First-principles data

Crystal, Space group, Method, Volume [Å^3/atom], experiment
MgGa2SnN4, I-42m, HSE06 hybrid DFT, 12.5, -
Pd₅Te₇, C2/m, r2SCAN meta-GGA, 24.4, -
Sc3Sn7, Cmmm, r2SCAN meta-GGA, 23.7, -
rocksaline MgMoN₂, -, DFT (PBEsol), 9.6, "volume = 9.68 Å³/atom (298 K, diffraction)"
Ga₈Al₈As₈P₇N, P1, r2SCANh, 20.7, -
Y₄IrGa₁₂, Im3̄m, r2SCAN meta-GGA, 18.4, -
AcMgIn₂, Pnma, r2SCAN meta-GGA, 30.0, -
FeCo6Ga3, R3m, r2SCAN meta-GGA, 11.5, -
FeSi31B16P16, C2, r2SCAN meta-GGA, 15.1, -
Y₄CoSe₃, P2/c, r2SCAN meta-GGA, 24.2, -
Cu₂Ga₂Se₃S, C2, HSEsol, 20.6, -
AgVF₆, C2/m, HSE06 hybrid DFT, 18.1, -